First-principles data

According to PET-MAD-S 1.6 (machine-learned potential), B2 GaNi (Pm-3m) has an average volume per atom of 11.9 Å³/atom. When it is measured, the volume is 12.09 Å³/atom (diffraction).
At the GGA-PBEsol level, InAuO (Cmme) shows a ΔE<sub>f</sub> of -0.27 eV/atom.
According to PBE+U, Cu2 In1 O4 Sc1 (P2/m) has a calculated band-gap energy of 1.49 eV.
According to GGA-PBEsol, Cl1 N1 Sr2 (R-3m) (remark: without LO-TO splitting) has an ω<sub>max</sub>(Γ) of 388 1/cm.
At the LDA+U level, rutile TiO2 (P42/mnm) shows an average volume per atom of 10.5 Å³/atom. When it is measured, the volume is 10.40 Å³/atom (diffraction).
At the GGA-PBEsol level, Cl1 K1 shows a polycrystalline shear modulus in the Voigt-Reuss-Hill approximation of 10.09 GPa, a Young's modulus (Voigt–Reuss–Hill average) of 25.67 GPa, an elastic constant C<sub>11</sub> of 43.94 GPa, an elastic constant C<sub>12</sub> of 6.18 GPa and an elastic constant C<sub>44</sub> of 6.45 GPa. In experiments on it, the shear modulus is 9.51 GPa (NaCl structure, polycrystal, 298 K, Voigt-Reuss-Hill average of single-crystal constants, from single-crystal elastic constants), the Young's modulus is 24 GPa (single crystal, 298 K, forged), the C11 is 40.95 GPa (adiabatic), the C12 is 7.05 GPa (sylvite, single crystal, 298 K) and the C44 is 6.2 GPa (rock-salt, single crystal, 293 K).
According to PBE+U, MgCr3O6 (Cmmm) has an a-axis length of 7.108 angstrom, a length of lattice vector b of 9.938 angstrom and a unit cell dimension c of 3.065 angstrom.
According to GFN1-xTB (tight binding), Al1 Ga2 In2 P5 (Cm) (-1% (010) biaxial strain) has an energy relative to the unstrained structure of 1.998 meV/atom and a mean in-plane stress σ<sub>∥</sub> (positive = tensile) of -1.377 GPa.
According to DFT-LDA, C1 Hf1 (Fm-3m) (at the lattice parameters of NbC) has an average distance from each atom to its closest neighbor of 2.208 angstrom and a ⟨d<sub>NN</sub>⟩ (Hf site, 6-fold coordination) of 2.208 angstrom.
According to AM05, Ge1 O8 Ti2 Zr1 (I-4m2) (remark: doubtful: it includes the strain energy of another functional's geometry) has a ΔE<sub>f</sub> of -2.49 eV/atom.
At the GGA-PBE level, ordered NiSe<sub>0.5</sub>Te<sub>0.5</sub> (P-6m2) shows an average volume per atom of 17.1 Å³/atom.
According to GGA-PBEsol, AgAuO (Cmme) (at 2.5 GPa) has an average volume per atom of 16.5 Å³/atom.